Calculated properties

- Mo2WTe6 (C2/m, #12): HSE06 hybrid DFT theoretical band gap 0.00 eV
- FeLiI4 (P2/m, #10), AFM, alternating (001) planes: r²SCAN+rVV10 (remark: doubtful: a label or description may not fit the structure that was computed) net spin moment 0.00 μB/atom
- calcite-type FeBO3: r²SCAN+rVV10 theoretical band gap 1.67 eV
- Pb2AgPdCa (I-4m2, #119): DFT (PBEsol) average volume per atom 25.1 Å³/atom
- Pt7Co2 (Fmmm, #69): DFT (PBEsol) density of states N(E) averaged over approximately EF ± 0.2 eV 1.031 states/eV per atom, spin polarisation near the Fermi level -34.48 %, modulus of rigidity (Hill average) 108.9 GPa, VRH-averaged elastic modulus E 288.1 GPa, maximum local spin moment 2.060 Bohr magnetons, Poisson's ratio νH in the Hill approximation 0.323
- PbAl4 (P-3m1, #164): HSE06 hybrid DFT (remark: doubtful: it includes the strain energy of another functional's geometry) formation energy per atom 0.22 eV per atom
- Al7Sb5As2 (R3m, #160): MACE-MPA-0 (machine-learned potential) average volume per atom 27.9 Å³/atom
- NiPt2Si3 (R3m, #160), -3% biaxial (11-20) strain at constant perpendicular cell length: HISS theoretical band gap 0.00 eV
- ordered Mg0.5Cd0.5Se (R3m, #160): PET-OMat-S+D3(BJ) (machine-learned potential) K0 50 GPa
- ZnPb2Ge2O7 (P-42_1m, #113), in the unit cell of Ca2ZnGe2O7: DFT (PBEsol) hole effective mass (harmonic mean over directions) 2.749 m_e
- NpN (P6_3mc, #186): r2SCAN meta-GGA formation energy per atom -1.51 eV per atom; vs experimental value: NpN (Fm-3m): formation enthalpy = -305 kJ/mol (298.15 K, assessed value, from vaporisation data near 2000 K, vapour pressure measurements)
- C22H8S6 (P-1), at 1 GPa: r²SCAN+D3(BJ) a 3.766 Å, cell parameter along the b axis 13.44 Å, length of lattice vector c 16.55 Å, calculated density 1.915 g/cc, ⟨dNN⟩ 1.311 Å, minimum first-shell distance around H 1.080 Å; vs experimental value: C22H8S6 (P-1): a = 3.894, b = 14.334, c = 16.551 Å (single crystal, 298 K, single-crystal X-ray diffraction, on the paper's own axes)